formula	symmetry	case	functional	V/N [A^3/atom]	experiment
Ti3Zn	Pmm2, No. 25	-0.75% isotropic strain within the (001) plane	WC	16	-
K4ZnAsP	R3m, No. 160	uniaxial strain ε = +1.5% along [11-20]	DFT (PBEsol)	35	-
PtCoSi2	Pmc21, No. 26	uniaxial strain ε = -2.4% along [100]	DFT-LDA	13	-
TiWAl2	I4/mmm, No. 139	-	PET-OMat-S (machine-learned potential)	16	-
InScN2	P4/mmm, No. 123	-	r²SCAN+rVV10	12	-
NaKMnF4	I4mm, No. 107	-	DFT (PBEsol)	15	-
TaRuC2	P-6, No. 174	-	DFT (PBEsol)	11	-
TmHoMnB2	Pnma	-	DFT (PBE)	17	-
CuAu-I ordered InGaAs2	P-4m2	-	revTPSS	26	-
Pb4SeTe3	R-3m, No. 166	uniaxial strain ε = -1.5% along [11-20]	GFN1-xTB (tight binding)	29	-
ZnSO4	F-43m	at 4.5 GPa	PET-OMat-S (machine-learned potential)	19	ZnSO4 (Pnma) at ambient pressure: volume = 11.55 Å³/atom (diffraction)
ZrTi3O8	P-4m2, No. 115	at 12 gigapascals	rigid-ion Morse (force field)	12	-
ferroelectric LiNbO3	R3c, No. 161	uniaxial strain ε = +1% along [1-100]	DFT (PBE)	11	unstrained LiNbO3 (R3c): volume = 10.62 Å³/atom (300 K, diffraction)
Al2PAs	P3m1, No. 156	-	r2SCAN meta-GGA	22	-
RbMnH3	Pm-3m, No. 221	-	r2SCAN meta-GGA	13	-
Pb3SnTi2O9	Cm, No. 8	uniaxial strain ε = -1% along [010]	r²SCAN+SOC	13	-